Computed values

Within MACE-MPA-0+D3(BJ) (machine-learned potential), ordered K2Se0.25S0.75 (space group Pm-3m) is found to have a volume of 33.7 Å³ per atom.
Within PBEsol, Ge2S5Sb2 (space group Cm) ((001) biaxial strain, ε = +2%) is found to have a volume of 23.1 Å³ per atom.
SeTe2Zn3 (space group Imm2) was studied in PBEsol, where its volume equals 26.0 Å³ per atom.
ordered MoS1.75Se0.25 (space group Pm) ((001) biaxial strain, ε = -4.5%) was studied in PET-MAD-S 1.6+D3(BJ) (machine-learned potential), where its volume equals 16.9 Å³ per atom.
calcium iodide (space group Pnnm) (-0.8% uniaxial strain parallel to [010]) was studied in LDA, where its volume equals 37.8 Å³ per atom.
Within PBE, CCo2Zn (space group Fm-3m) is found to have a volume of 9.8 Å³ per atom.
Within MACE-MPA-0 (machine-learned potential), CrMo2N4Nb (space group P2/m) ((100) biaxial strain, ε = -1.5%) is found to have a volume of 9.7 Å³ per atom.
Within PBE, WMoO6 (space group P4/mmm) (at 10 GPa) is found to have a volume of 13.4 Å³ per atom.
ordered W0.5Mo0.5Se2 (space group P-6m2) was studied in CHGNet 0.3.0+D3(BJ) (machine-learned potential), where its volume equals 19.9 Å³ per atom.
CdZn2O3 (space group Cm) was studied in PBEsol, where its volume equals 13.2 Å³ per atom.
Within r2SCAN, ordered Cd0.1Zn0.9 (space group Amm2) (at 2.5 GPa) is found to have a volume of 14.6 Å³ per atom.
Experimentally, Pd (Fm-3m) has a volume of 14.71 Å³/atom (diffraction). Within r2SCAN, palladium is found to have a volume of 15.1 Å³ per atom.